According to GGA-PBEsol, MgCu2 (space group P6/mmm) has an elastic constant C13 of 52.76 GPa, an elastic constant C33 of 123.4 GPa, an elastic constant C44 of 31.12 GPa, a Drude plasma energy (mean over directions) of 8.603 eV, a Drude plasma energy (in the basal plane) of 8.661 eV and a Drude plasma energy (along c) of 8.486 eV.
According to r2SCAN meta-GGA, WMoGe (space group R3m) has an elastic constant C13 of 150.1 GPa, an elastic constant C33 of 386.0 GPa, an elastic constant C44 of 40.70 GPa, a Drude plasma energy (mean over directions) of 3.905 eV, a Drude plasma energy (in the basal plane) of 4.146 eV and a Drude plasma energy (along c) of 3.371 eV.
According to GGA-PBEsol, chalcopyrite lithium gallium selenide has an elastic constant C13 of 34.24 GPa, an elastic constant C33 of 53.07 GPa, an elastic constant C44 of 26.30 GPa, a Poisson's ratio (Hill average) of 0.309, a longitudinal speed of sound in a polycrystal of 3.815 km/s and a transverse speed of sound in a polycrystal of 2.007 km/s.
At the GGA-PBEsol level, NiAs-type titanium arsenide shows an elastic constant C13 of 115.4 GPa, an elastic constant C33 of 211.2 GPa, an elastic constant C44 of 127.2 GPa, a Poisson's ratio (Hill average) of 0.269, a longitudinal speed of sound in a polycrystal of 6.083 km/s and a transverse speed of sound in a polycrystal of 3.422 km/s.
According to GGA-PBE, Ca2N (space group R-3m) has an elastic constant C13 of 5.77 GPa, an elastic constant C33 of 53.34 GPa, an elastic constant C44 of 3.42 GPa and a Poisson's ratio (Hill average) of 0.309.
According to DFT-LDA, B2NP (space group P-4m2) has an elastic constant C13 of 119.8 GPa, an elastic constant C33 of 520.9 GPa, an elastic constant C44 of 258.4 GPa, a Poisson's ratio (Hill average) of 0.142, a Vickers hardness (empirical estimate) of 33.61 GPa and a longitudinal speed of sound in a polycrystal of 12.80 km/s.
According to GGA-PBEsol, MoTiN2 (space group P-6m2) has an elastic constant C13 of 193.7 GPa, an elastic constant C33 of 593.6 GPa, an elastic constant C44 of 151.7 GPa, a Drude plasma energy (mean over directions) of 3.855 eV, a Drude plasma energy (in the basal plane) of 4.144 eV and a Drude plasma energy (along c) of 3.201 eV.
At the GGA-PBEsol level, TiRu2Ga (space group P4/mmm) shows an elastic constant C13 of 171.0 GPa, an elastic constant C33 of 362.3 GPa, an elastic constant C44 of 106.4 GPa, a Drude plasma energy (mean over directions) of 4.988 eV, a Drude plasma energy (in the basal plane) of 4.438 eV and a Drude plasma energy (along c) of 5.938 eV.
According to GGA-PBEsol, AgCuAl (space group P3m1) has an elastic constant C13 of 79.76 GPa, an elastic constant C33 of 218.4 GPa, an elastic constant C44 of 37.16 GPa, a Poisson's ratio (Hill average) of 0.353, a longitudinal speed of sound in a polycrystal of 4.784 km/s and a transverse speed of sound in a polycrystal of 2.281 km/s.
At the GGA-PBEsol level, AgNiSn2 (space group P-3m1) shows an elastic constant C13 of 72.14 GPa, an elastic constant C33 of 147.5 GPa, an elastic constant C44 of 54.70 GPa, a Drude plasma energy (mean over directions) of 6.442 eV, a Drude plasma energy (in the basal plane) of 7.125 eV and a Drude plasma energy (along c) of 4.793 eV.
At the GGA-PBEsol level, PbFCl-type BaFBr shows an elastic constant C13 of 34.68 GPa, an elastic constant C33 of 55.06 GPa, an elastic constant C44 of 19.83 GPa, a Poisson's ratio (Hill average) of 0.308, a longitudinal speed of sound in a polycrystal of 3.588 km/s and a transverse speed of sound in a polycrystal of 1.889 km/s. Experiment gives it a C13 of 34.3 GPa (sound velocities), a C33 of 55.4 GPa (sound velocities) and a C44 of 20.9 GPa (sound velocities).
At the GGA-PBEsol level, MoP (space group P-6m2) shows an elastic constant C13 of 166.4 GPa, an elastic constant C33 of 517.9 GPa, an elastic constant C44 of 183.2 GPa, a Poisson's ratio (Hill average) of 0.246, a longitudinal speed of sound in a polycrystal of 7.615 km/s and a transverse speed of sound in a polycrystal of 4.421 km/s.
According to GGA-PBEsol, α-cristobalite silica has an elastic constant C13 of -7.07 GPa, an elastic constant C33 of 45.31 GPa, an elastic constant C44 of 71.06 GPa, a Poisson's ratio (Hill average) of -0.230, a longitudinal speed of sound in a polycrystal of 5.485 km/s and a transverse speed of sound in a polycrystal of 4.225 km/s. In experiments on SiO2 (P41212), the C13 is -4.4 GPa (single crystal, Brillouin scattering), the C33 is 42.4 GPa (Brillouin scattering), the C44 is 67.2 GPa (Brillouin scattering) and the Poisson's ratio is -0.169 (alpha cristobalite). In experiments on SiO2 (P3121), the transverse speed of sound is 4.09 km/s (295 K, Voigt-Reuss-Hill average of measured elastic constants). In experiments on SiO2 (amorphous), the longitudinal speed of sound is 5900 m/s, or 5.9 km/s (silica glass).
At the GGA-PBEsol level, sodium titanium disulfide (space group R-3m) shows an elastic constant C13 of 40.06 GPa, an elastic constant C33 of 111.9 GPa, an elastic constant C44 of 40.85 GPa, a Poisson's ratio (Hill average) of 0.242, a longitudinal speed of sound in a polycrystal of 6.220 km/s and a transverse speed of sound in a polycrystal of 3.629 km/s.
At the r2SCAN meta-GGA level, ZrMoSi2 (space group R-3m) shows an elastic constant C13 of 124.8 GPa, an elastic constant C33 of 179.1 GPa, an elastic constant C44 of 98.14 GPa, a Drude plasma energy (mean over directions) of 3.730 eV, a Drude plasma energy (in the basal plane) of 4.228 eV and a Drude plasma energy (along c) of 2.445 eV.
At the GGA-PBEsol level, hafnium (space group P6/mmm) shows an elastic constant C13 of 49.70 GPa, an elastic constant C33 of 254.4 GPa, an elastic constant C44 of 50.84 GPa, a Drude plasma energy (mean over directions) of 4.051 eV, a Drude plasma energy (in the basal plane) of 4.175 eV and a resistivity times mean free path, ρλ (mean over directions) of 13.62 10⁻¹⁶ Ω m².
At the GGA-PBEsol level, TiTaCN (space group P4/mmm) shows an elastic constant C13 of 122.5 GPa, an elastic constant C33 of 732.7 GPa, an elastic constant C44 of 171.6 GPa, a Poisson's ratio (Hill average) of 0.225, a longitudinal speed of sound in a polycrystal of 7.673 km/s and a transverse speed of sound in a polycrystal of 4.574 km/s.
At the GGA-PBEsol level, CuAu-type NbIr shows an elastic constant C13 of 214.6 GPa, an elastic constant C33 of 465.5 GPa, an elastic constant C44 of 146.2 GPa, a Poisson's ratio (Hill average) of 0.323, a longitudinal speed of sound in a polycrystal of 5.354 km/s and a transverse speed of sound in a polycrystal of 2.739 km/s.
At the r2SCAN meta-GGA level, TaVC2 (space group P-3m1) shows an elastic constant C13 of 188.8 GPa, an elastic constant C33 of 675.4 GPa, an elastic constant C44 of 162.7 GPa, a Drude plasma energy (mean over directions) of 4.377 eV, a Drude plasma energy (in the basal plane) of 3.917 eV and a Drude plasma energy (along c) of 5.176 eV.
According to r2SCAN meta-GGA, NbMo2 (space group I4/mmm) has an elastic constant C13 of 146.6 GPa, an elastic constant C33 of 413.9 GPa, an elastic constant C44 of 83.02 GPa, a Drude plasma energy (mean over directions) of 7.247 eV, a Drude plasma energy (in the basal plane) of 7.498 eV and a Drude plasma energy (along c) of 6.719 eV.
According to GGA-PBEsol, BaS3 (space group P-421m) has an elastic constant C13 of 24.59 GPa, an elastic constant C33 of 66.14 GPa, an elastic constant C44 of 29.81 GPa, a Poisson's ratio (Hill average) of 0.239, a longitudinal speed of sound in a polycrystal of 4.297 km/s and a transverse speed of sound in a polycrystal of 2.516 km/s.
At the GGA-PBEsol level, MoRhAl2 (space group P4/mmm) shows an elastic constant C13 of 141.4 GPa, an elastic constant C33 of 317.7 GPa, an elastic constant C44 of 118.3 GPa, a Drude plasma energy (mean over directions) of 6.257 eV, a Drude plasma energy (in the basal plane) of 5.692 eV and a Drude plasma energy (along c) of 7.256 eV.
According to GGA-PBEsol, hcp Re (space group P63/mmc) has an elastic constant C13 of 245.9 GPa, an elastic constant C33 of 717.8 GPa, an elastic constant C44 of 170.8 GPa, a Poisson's ratio (Hill average) of 0.299, a longitudinal speed of sound in a polycrystal of 5.534 km/s and a transverse speed of sound in a polycrystal of 2.961 km/s. In the lab, Re (P63/mmc) shows a C13 of 206 GPa (single crystal, 298 K, adiabatic), a C33 of 683 GPa (hcp), a C44 of 161 GPa (single crystal), a Poisson's ratio of 0.296 (hcp), a longitudinal speed of sound of 5.3 km/s and a transverse speed of sound of 2.89 km/s (polycrystal).
According to GGA-PBEsol, TiW2Al (space group P4/mmm) has an elastic constant C13 of 122.8 GPa, an elastic constant C33 of 370.4 GPa, an elastic constant C44 of 79.03 GPa, a Drude plasma energy (mean over directions) of 4.991 eV, a Drude plasma energy (in the basal plane) of 3.494 eV and a Drude plasma energy (along c) of 7.092 eV.
At the GGA-PBEsol level, InAl2As2Sb (space group I-4m2) shows an elastic constant C13 of 45.61 GPa, an elastic constant C33 of 87.47 GPa, an elastic constant C44 of 40.22 GPa, a Poisson's ratio (Hill average) of 0.278, a Vickers hardness (empirical estimate) of 4.694 GPa and a longitudinal speed of sound in a polycrystal of 4.706 km/s.
According to GGA-PBEsol, MgZn2O3 (space group I-4m2) (uniaxial strain ε = +3% along [001]) has an elastic constant C13 of 119.6 GPa, an elastic constant C33 of 171.3 GPa, an elastic constant C44 of 66.17 GPa, an energy relative to the unstrained cell of 1.707 meV/atom, a uniaxial stress, positive in tension of 1.800 GPa and a Poisson's ratio (Hill average) of 0.362.
At the GGA-PBEsol level, Cd2BeSe3 (space group I-4m2) shows an elastic constant C13 of 51.29 GPa, an elastic constant C33 of 87.70 GPa, an elastic constant C44 of 25.47 GPa, a Poisson's ratio (Hill average) of 0.343, a longitudinal speed of sound in a polycrystal of 4.006 km/s and a transverse speed of sound in a polycrystal of 1.960 km/s.
According to GGA-PBEsol, WC-type TaC (space group P-6m2) has an elastic constant C13 of 149.8 GPa, an elastic constant C33 of 786.0 GPa, an elastic constant C44 of 86.88 GPa, a Poisson's ratio (Hill average) of 0.296, a longitudinal speed of sound in a polycrystal of 5.988 km/s and a transverse speed of sound in a polycrystal of 3.222 km/s. When TaC (Fm-3m) is measured, the Poisson's ratio is 0.24 (298 K).
According to GGA-PBEsol, InAl2BN4 (space group P-42m) (uniaxial strain ε = -1% along [001]) has an elastic constant C13 of 160.8 GPa, an elastic constant C33 of 301.9 GPa, an elastic constant C44 of 157.3 GPa, an energy relative to the unstrained cell of 0.695 meV/atom, a uniaxial stress, positive in tension of -2.026 GPa and a Poisson's ratio (Hill average) of 0.266.
According to GGA-PBEsol, Ru2IrNi (space group P3m1) has an elastic constant C13 of 193.2 GPa, an elastic constant C33 of 566.1 GPa, an elastic constant C44 of 113.4 GPa, a Drude plasma energy (mean over directions) of 6.746 eV, a Drude plasma energy (in the basal plane) of 7.001 eV and a Drude plasma energy (along c) of 6.203 eV.
At the GGA-PBEsol level, TiRhAl2 (space group P4/mmm) shows an elastic constant C13 of 119.6 GPa, an elastic constant C33 of 217.9 GPa, an elastic constant C44 of 111.2 GPa, a Drude plasma energy (mean over directions) of 4.809 eV, a Drude plasma energy (in the basal plane) of 5.187 eV and a Drude plasma energy (along c) of 3.944 eV.
According to GGA-PBEsol, gamma titanium aluminide (under 6 GPa) has an elastic constant C13 of 114.7 GPa, an elastic constant C33 of 195.8 GPa, an elastic constant C44 of 136.8 GPa, a Poisson's ratio (Hill average) of 0.273, a longitudinal speed of sound in a polycrystal of 7.705 km/s and a transverse speed of sound in a polycrystal of 4.306 km/s. In the lab, TiAl (γ, P4/mmm) at ambient pressure shows a Poisson's ratio of 0.238.